Simulation summary

- Sc2MgAl (Fm-3m, no. 225): r2SCAN volume per atom 21 Å^3/atom
- defect chalcopyrite cadmium gallium selenide: r2SCAN+rVV10 volume per atom 26 Å^3/atom [experiment: volume 25.28 Å³/atom (diffraction)]
- CsNa2Sb (Pmmn): r2SCAN volume per atom 39 Å^3/atom
- MgMnFeAs2 (P-4m2, no. 115): r2SCAN volume per atom 21 Å^3/atom
- KPt3P (P4/nmm, no. 129): r2SCAN volume per atom 18 Å^3/atom
- Li2Ni2Tc2O7 (C2/m, no. 12): r2SCAN+U volume per atom 10 Å^3/atom
- TlF (thallium(I) fluoride) (Cmcm, no. 63): PBE volume per atom 24 Å^3/atom [experiment: TlF (Pma2): volume 20.52 Å³/atom (diffraction)]
- BaPd2GeAs (I4/mmm, no. 139): r2SCAN volume per atom 21 Å^3/atom
- Sc2AlGe2 (C2/m, no. 12): r2SCAN volume per atom 18 Å^3/atom
- YHS (P-6m2, no. 187): r2SCANh volume per atom 15 Å^3/atom
- Ba3TaBi2As3 (P63/mcm, no. 193): r2SCAN volume per atom 33 Å^3/atom
- CaBe2B2O6 (P1, no. 1): r2SCAN volume per atom 8 Å^3/atom
- YSiBO5 (P31): r2SCAN volume per atom 10 Å^3/atom
- matlockite-type lanthanum oxychloride: PBE volume per atom 20 Å^3/atom [experiment: volume 19.46 Å³/atom (diffraction)]
- Pt2Ge3Ir2S5 (P1, no. 1): r2SCAN volume per atom 16 Å^3/atom
- Cs2KAg3Sb2 (R-3m, no. 166): r2SCAN volume per atom 37 Å^3/atom